formula	space group	system	theory	volume [Å³/atom]	experiment
In$_{2}$CuO$_{4}$	I4/mmm, tetragonal	-	PET-OMat-S (machine-learned potential)	11.9	volume 13.51 Å³/atom (diffraction)
C$_{6}$H$_{18}$Cr$_{2}$N$_{12}$	R-3, rhombohedral	external pressure of 2 GPa	r2SCAN+rVV10	9.2	-
VAu$_{2}$	Cmcm, orthorhombic	-	PET-OMat-S (machine-learned potential)	16.8	volume 15.93 Å³/atom (diffraction)
HfSe2	Pa-3	-	LDA	22.6	-